Computed values

Task: estimate the DFT (r2SCAN) result for intermetallic La5Y (P63/mmc, #194).
Answer: maximum local magnetic moment 0.50 Bohr magnetons and magnitude of the spin polarisation of the Fermi-level density of states 0.0 %

Q: What does r2SCAN+rVV10 give for the europium chloride EuCl5 (Cmmm, #65)?
A: The maximum local magnetic moment is 6.28 Bohr magnetons, the saturation magnetization is 0.42 T, the magnitude of the spin polarisation of the Fermi-level density of states is 92 % and the magnetic energy difference ΔE = E_other − E_FM (lowest-energy other order) is 7 meV per magnetic atom.

Task: estimate the r2SCAN+rVV10 result for the manganese tin telluride MnSn3Te4 (Pm-3m, #221).
Answer: maximum local magnetic moment 4.58 Bohr magnetons, saturation magnetization 0.00 T, magnitude of the spin polarisation of the Fermi-level density of states 0.0 % and magnetic energy difference ΔE = E_other − E_FM (lowest-energy other order) -30 meV per magnetic atom

Q: What does DFT (r2SCAN) give for the lithium protactinium silver silicide Li4PaAgSi3 (Pmm2, #25)?
A: The maximum local magnetic moment is 0.71 Bohr magnetons, the saturation magnetization is 0.00 T, the magnitude of the spin polarisation of the Fermi-level density of states is 0.0 % and the magnetic energy difference ΔE = E_other − E_FM (lowest-energy other order) is -29 meV per magnetic atom.

Q: What does DFT (r2SCAN) give for intermetallic Rh2FeGa (Fm-3m, #225)?
A: The maximum local magnetic moment is 3.42 Bohr magnetons, the saturation magnetization is 0.97 T, the magnitude of the spin polarisation of the Fermi-level density of states is 76 % and the magnetic energy difference ΔE = E_other − E_FM (lowest-energy other order) is 38 meV per magnetic atom.

Task: estimate the DFT (r2SCAN) result for the thallium nickel sulfide TlNi2S2 (I4/mmm, #139).
Answer: maximum local magnetic moment 0.53 Bohr magnetons, saturation magnetization 0.00 T, magnitude of the spin polarisation of the Fermi-level density of states 0.0 % and magnetic energy difference ΔE = E_other − E_FM (lowest-energy other order) -8 meV per magnetic atom

Task: estimate the DFT (PBE) result for intermetallic TiCrRh2 (Fm-3m, #225).
Answer: maximum local magnetic moment 2.94 Bohr magnetons, saturation magnetization 0.80 T, magnitude of the spin polarisation of the Fermi-level density of states 68 % and magnetic energy difference ΔE = E_other − E_FM (lowest-energy other order) 1 meV per magnetic atom

Q: What does DFT (r2SCAN) give for the tantalum vanadium carbide Ta4VC5 (I4/m, #87)?
A: The maximum local magnetic moment is 1.14 Bohr magnetons and the magnitude of the spin polarisation of the Fermi-level density of states is 0.0 %.

Q: What does r2SCAN+rVV10 give for Ti7C3O5 (P3m1) (remark: the magnetic order is undecided)?
A: The maximum local magnetic moment is 0.53 Bohr magnetons, the saturation magnetization is 0.06 T, the magnitude of the spin polarisation of the Fermi-level density of states is 26 % and the magnetic energy difference ΔE = E_other − E_FM (lowest-energy other order) is 0.0 meV per magnetic atom.

Task: estimate the DFT (r2SCAN) result for GdZrH4 (P4/mmm).
Answer: maximum local magnetic moment 6.89 Bohr magnetons, saturation magnetization 1.31 T, magnitude of the spin polarisation of the Fermi-level density of states 21 % and magnetic energy difference ΔE = E_other − E_FM (lowest-energy other order) 8 meV per magnetic atom

Task: estimate the r2SCAN+rVV10 result for the manganese thallium arsenide MnTlAs (P4/nmm, #129).
Answer: maximum local magnetic moment 3.85 Bohr magnetons, saturation magnetization 0.00 T, magnitude of the spin polarisation of the Fermi-level density of states 0.0 % and magnetic energy difference ΔE = E_other − E_FM (lowest-energy other order) -346.5 meV per magnetic atom

Q: What does DFT (r2SCAN) give for TlCrO3 (Pnma)?
A: The maximum local magnetic moment is 2.37 Bohr magnetons, the saturation magnetization is 0.00 T and the magnetic energy difference ΔE = E_other − E_FM (lowest-energy other order) is -30 meV per magnetic atom.
Experimentally, it has an ordered moment of 2.46 μB (for Cr, at 1.5 K, by neutron diffraction, on a polycrystal).